Calculated properties

GeSi5 (P2/m), at the lattice parameters of SnSi5
functional: HSE06
calculated band gap: 1.24 eV

Ga3CeO4 (Amm2), at a pressure of 15 GPa
functional: PBE
DOS(E_F): 0.586 states/eV per atom
DOS spin polarization near E_F: 44.22 %
maximum local spin moment: 0.481 Bohr magnetons

ScB5N6 (P3m1), at the lattice parameters of AlB5N6
functional: rev-vdW-DF2
remark: doubtful: the average over energy may be far from the value at the Fermi level itself, and can even change the other way
near-Fermi-level density of states (DOS, window half-width ≈ 0.4 eV): 0.103 states/eV per atom

ZrGeO4 (I-4m2)
functional: SCAN
calculated direct gap E_g,dir: 3.873 eV

RuAl7 (C2/m), at 3 GPa
functional: PBEsol
cell volume per atom: 14.7 Å^3/atom

La4ZrSi2O12 (R-3), -0.8% equibiaxial strain in (0001)
functional: r2SCAN
lattice parameter a: 5.376 Å
c: 26.66 Å
D_calc: 6.681 g/cm³
average nearest-neighbour interatomic distance: 1.955 Å
minimum first-shell distance around Si: 1.750 Å
longest Si–neighbour distance in the first coordination sphere: 1.860 Å

CdMg6Se3Te4 (R3m)
functional: LDA
cell volume per atom: 30.0 Å^3/atom

Au2In6Sn (P-3m1), +2.4% equibiaxial strain in (0001)
functional: r2SCAN
lattice parameter a: 4.812 Å
c: 23.93 Å
D_calc: 8.313 g/cm³
average nearest-neighbour interatomic distance: 2.886 Å
minimum first-shell distance around Sn: 3.045 Å
perpendicular strain ε_⊥ along the (0001) normal: -1.591 %

Ga3N2P (P3m1), -3% biaxial strain in the (0001) plane
functional: PET-OMAD-S (machine-learned potential)
strain energy per atom: 19.99 meV atom⁻¹
mean biaxial stress (tension positive): -7.776 GPa

Hg4SSe2Te (Cm)
functional: PBEsol
ΔH_f: -0.16 eV/atom

Sr2HfNbO6 (P4/mmm)
functional: MACE-MPA-0 (machine-learned potential)
cell volume per atom: 13.9 Å^3/atom

CaAl2HfO6 (R32), at a pressure of 5 GPa
functional: CHGNet 0.3.0+D3(BJ) (machine-learned potential)
cell volume per atom: 9.6 Å^3/atom

InGaAl2Sb4 (Cm)
functional: r2SCAN
cell volume per atom: 30.7 Å^3/atom

YInGa2O6 (Cm), uniaxially strained by +1.2% along [100]
functional: PBE
average electron effective mass: 0.27 m₀

Ga4SbP4As (R3m), on the lattice of Ga4AlP4As
functional: LDA
near-Fermi-level density of states (DOS, window half-width ≈ 0.2 eV): 0.307 states/eV per atom

CsCl-type indium monoselenide
functional: PBEsol
remark: doubtful
near-Fermi-level density of states (DOS, window half-width ≈ 0.2 eV): 0.381 states/eV per atom

CsPbCl2Br (P4/mmm), -2% uniaxial strain along [100]
functional: PBEsol
min. optical phonon freq. at Γ (imag. as negative): -49.37 1/cm

CdZn2Se3 (P3m1)
functional: LDA
bulk modulus: 65 GPa

K2NaMnF6 (I4/mmm), -2.4% equibiaxial strain in (001)
functional: PBE
perpendicular strain ε_⊥ along the (001) normal: 1.558 %

Ge4S2SeTe (Pm), -1% equibiaxial strain in (001)
functional: LDA
calculated direct gap E_g,dir: 0.654 eV

Sr3HfSn2O9 (P4/mmm), on the lattice of Sr3HfTi2O9
functional: mBJ
reciprocal of the direction-averaged inverse hole effective mass: 1.843 m₀

LiIrIn2 (Fm-3m)
functional: PBE
near-Fermi-level density of states (DOS, window half-width ≈ 0.2 eV): 0.378 states/eV per atom
Fermi-surface average of v_F: 8.785 10⁵ m/s
polycrystalline shear modulus in the Voigt-Reuss-Hill approximation: 39.28 GPa
Young's modulus (Voigt–Reuss–Hill average): 104.7 GPa
single-crystal elastic constant C11: 126.5 GPa
single-crystal elastic constant C12: 92.60 GPa

V3WO8 (P2/m)
functional: PBEsol
magnetization M: 0.35 μB/atom

rock-salt PbSe (Fm-3m)
functional: revPBE
cell volume per atom: 30.7 Å^3/atom
expt.: volume = 28.45 Å³/atom (120 K, diffraction)

HgCd3S4 (Pm), at 4.5 GPa
functional: PET-MAD-S 1.6 (machine-learned potential)
cell volume per atom: 23.9 Å^3/atom

LiGaO2 (R-3m), on the lattice of LiInO2
functional: PBE0@PBE
calculated band gap: 4.39 eV
expt.: unstrained LiGaO2 (Pna21): band gap = 5.2 eV

CaGa2Se4 (calcium selenogallate) (I-4)
functional: r2SCAN
reciprocal of the direction-averaged inverse hole effective mass: 1.154 m₀

Zn2Hg2S3Se (R3m)
functional: Stillinger-Weber (force field)
bulk modulus: 78 GPa

Cu2CrSnS4 (I-42m)
functional: PBE
min. optical phonon freq. at Γ (imag. as negative): 56.05 1/cm

TiTaNbMo3 (Cmm2), sheared by +1.5% between the [001] and [010] axes
functional: PET-OMat-S (machine-learned potential)
strain energy per atom: 0.771 meV atom⁻¹
shearing stress (τ): 0.998 GPa

Ge5Si9 (R3m), -3% equibiaxial strain in (0001)
functional: MACE-MPA-0 (machine-learned potential)
strain energy per atom: 23.22 meV atom⁻¹
mean biaxial stress (tension positive): -6.034 GPa

CsGaRe2O6 (P4/mmm), +1.12% shear strain between [100] and [001]
functional: MACE-MPA-0 (machine-learned potential)
strain energy per atom: 0.252 meV atom⁻¹
shearing stress (τ): 0.524 GPa